Calculated properties

DFT-LDA gives Ge7 Si1 Sn4 [P3m1] ((0001)-plane biaxial strain: -1.6%) a V/N of 25 Å^3/atom.
PET-OMat-S (machine-learned potential) predicts that Br1 Ge1 I2 Rb1 [Cm] (under uniaxial strain of +3.6% in the [001] direction) has a V/N of 45 Å^3/atom.
DFT (PBEsol) gives Ba1 O3 Ta1 [Pm-3m] a V/N of 14 Å^3/atom.
r2SCAN meta-GGA gives Cs2KAgF6 [Fm-3m] a V/N of 20 Å^3/atom. Measurements on it find a volume of 19.31 Å³/atom (diffraction).
SCAN predicts that H1 Li1 Nb1 O6 Ta1 [R3] has a V/N of 10 Å^3/atom.
DFT (PBEsol) predicts that As4 Co4 Cu4 La1 Y1 [Pm] has a V/N of 14 Å^3/atom.
r2SCAN meta-GGA gives Al2 Li1 Pt1 [Fm-3m] a V/N of 14 Å^3/atom. In the lab, it shows a volume of 13.44 Å³/atom (diffraction).
PET-OMAD-S (machine-learned potential) predicts that Ir1 Pt1 Si2 [P21/m] ((001)-plane biaxial strain: +0.75%) has a V/N of 15 Å^3/atom.
SevenNet-l3i5 (machine-learned potential) predicts that Hf2 Nb1 O8 Ti1 [Pmm2] has a V/N of 11 Å^3/atom.
GFN1-xTB (tight binding) predicts that Ni3 Ru1 Si8 [Cmmm] has a V/N of 15 Å^3/atom.
MACE-MPA-0 (machine-learned potential) gives Al1 O4 Ta1 [I41/a] a V/N of 10 Å^3/atom. Experimentally, Al1 O4 Ta1 (C2/m) has a volume of 11.73 Å³/atom (diffraction).
PBE+D3 predicts that AsF5 [I4/m] (+0.8% biaxial strain in the (001) plane) (remark: doubtful: it relaxed to a cell whose proportions differ from the given one's by over 8%) has a V/N of 13 Å^3/atom. In the lab, unstrained AsF5 (P63/mmc) shows a volume of 15.42 Å³/atom (diffraction).